Calculated properties

r2SCAN+D3(BJ) run on bcc Li finished: c44 = 11.12 GPa, Poisson's ratio νH in the Hill approximation = 0.360 [lab value: C44 8.78 GPa (bcc, single crystal, 298 K), Poisson's ratio 0.381 (acoustic pulse-echo)]
r2SCAN+rVV10 run on SbInPAs (R3m) (remark: doubtful: the cells may differ in a second way, such as a distortion that only some of them made, so their differences needn't come from the stated change) finished: density = 4.694 g/cc, mean NN distance = 2.606 Å, cell parameter a = 4.072 Å, lattice constant c = 25.31 Å, average distance from the In site to its 4 nearest neighbors = 2.558 Å
DFT (LDA) run on CrCoPd6 (P4/mmm) (remark: not the ground state) finished: electronic density of states near the Fermi level (within about 0.2 eV) = 1.911 states/eV per atom, spin polarisation of the electronic states near the Fermi level = -9.52 %, maximum site-projected spin moment = 2.698 Bohr magnetons
DFT (PBEsol) run on Ir4Cd3Si (I4/mmm) finished: incompressibility = 207 GPa